SnSi2Ge3 [P3m1], (11-20) surface, 6.2 Å film, hydrogen-capped by LDA (remark: doubtful: it includes the strain energy of another functional's geometry) → excess energy per unit surface area vs. the bulk and free H2 molecules 0.091 J/m²
rhombohedral In1 N2 Sc1 [R-3m] by GGA-PBE → average electron effective mass 0.71 m₀
monoclinic Ca1 Sb2(0 1 0) [P2_1/m], 10.7 Å thick film by GGA-PBE → mean nearest-neighbour (NN) spacing 3.030 angstrom, film thickness measured between the outermost atomic centers 8.896 angstrom, minimum nearest-neighbour distance 2.835 angstrom
orthorhombic F8 Sn1 Ti1 [Cmmm], two-dimensional crystal, 1-layer by PBE+D3(BJ) → theoretical band gap 3.90 eV
marcasite-type NiSb2(1 0 0), 7.8 Å thick film by GGA-PBE → surface energy γ 0.99 J/m²
Hf1 Se2, two-dimensional crystal by GGA-PBEsol → average DOS within approximately ±0.4 eV of the Fermi level 0.152 states/eV per atom
orthorhombic Ir1 Si2 Ti1(0 1 0) [Pmc2_1], 9.3 Å thick film by GGA-PBEsol → theoretical band gap 0.00 eV
trigonal Cd1 Hg2 S3(11-20) [P3m1], 8.5 Å thick film by AM05 → valence band maximum below the vacuum level 5.68 eV
Hf2TaC3 [I4/mmm], (001) surface, 6.9 Å film by GGA-PBEsol (remark: doubtful: it includes the strain energy of another functional's geometry) → surface energy γ 1.96 J/m²
monoclinic As1 In3 Sb2 [Cm], substitutional Te on the As site (TeAs), 1 out of 5 by revPBE (remark: doubtful) → energy of substitution -0.16 eV
1T-TiSSe, two-dimensional crystal, 1-layer by rVV10 → cleaving energy 0.43 J/m²
triclinic Al2 Ga2 S3 Se3 [P1] by GGA-PBE → a-axis lattice constant 6.703 angstrom, cell parameter along the b axis 6.721 angstrom, cell length c 7.280 angstrom
rhombohedral As4 Cd1 Ga4 S1(11-20) [R3m], 8.0 Å thick film by GGA-PBEsol → valence band maximum below the vacuum level 5.16 eV
β-Sn3N4(0001), 5.2 Å thick film by GGA-PBEsol → mean nearest-neighbour (NN) spacing 2.007 angstrom, film thickness measured between the outermost atomic centers 4.777 angstrom, minimum nearest-neighbour distance 1.935 angstrom
Au1 Pd1 Sn8, (010)-oriented slab, thickness t ≈ 12 Å (ordered-cell indices), Ge substitution at the outermost Sn sites by r²SCAN (remark: doubtful) → average DOS within approximately ±0.2 eV of the Fermi level 0.305 states/eV per atom
Ge2SeTe [Cm], (010) surface, 6.1 Å film by r²SCAN → surface energy γ 0.36 J/m²
monoclinic Hf1 O4 Zr1(1 0 0) [P2_1], 5.0 Å thick film by GGA-PBEsol → surface energy γ 1.58 J/m²
monoclinic Ge4 S2 Se1 Te1 [Cm], two-dimensional crystal, 1-layer by HSE06@PBE → conduction band minimum below the vacuum level 3.32 eV
hexagonal Al1 Ga1 Sr1(11-20) [P-6m2], 6.6 Å thick film by GGA-PBEsol → mean nearest-neighbour (NN) spacing 2.810 angstrom, film thickness measured between the outermost atomic centers 4.457 angstrom, minimum nearest-neighbour distance 2.505 angstrom
SrNi2As2 [I4/mmm], (101) surface, 11.6 Å film by GGA-PBE → surface energy γ 0.70 J/m²
MnAu4 [I4/m], (110) surface, 9.1 Å film by LDA → net spin moment 0.84 μB/atom
tetragonal Ge2 Ni2 Sr1(1 0 1) [I4/mmm], 3.8 Å thick film by GGA-PBEsol → surface energy γ 1.14 J/m²
orthorhombic C3 Hf1 Nb1 Ta1 [Imm2], neutral Hf-on-Ta antisite (HfTa), 30-atom host supercell, chemical potentials taken from the elemental phases by SevenNet-0 (machine-learned potential) → defect formation energy -0.74 eV
monoclinic S3 Se1 W2 [Cm], two-dimensional crystal, 1-layer by GGA-PBEsol → theoretical direct band gap 1.807 eV
tetragonal I1 O1 Y1 [P4/nmm], two-dimensional crystal, 2-layer-thick film by PBE+D3(BJ) → cleaving energy 0.30 J/m²
cubic ZnS(1 1 0), 9.5 Å thick film by RPBE → surface energy γ 0.42 J/m²
monoclinic HfO2 by HSE06 → theoretical band gap 5.61 eV; vs measured: band gap 5.9 eV
monoclinic Br1 Cl1 H4 Mn1 O2 [Cm] by r²SCAN (remark: not the ground state) → heat of formation -1.21 eV per atom
orthorhombic B1 Co1(0 0 1) [Pnma], 3.9 Å thick film by GGA-PBE → average DOS within approximately ±0.2 eV of the Fermi level 1.230 states/eV per atom
Ti2CSn MAX phase [P6_3/mmc] by CHGNet 0.3.0 (machine-learned potential) → cell volume per atom 15.2 Å3/atom
AsSbSTe2 [R3m], sheet, 1 layer by PBE+D3 → theoretical band gap 0.86 eV
trigonal As1 Ga1 In1 P1 [P3m1], substitutional Pb on the In site (PbIn), 1 out of 9 by PBEsol+D3(BJ) (remark: doubtful: it includes the strain energy of another functional's geometry) → energy of substitution 1.43 eV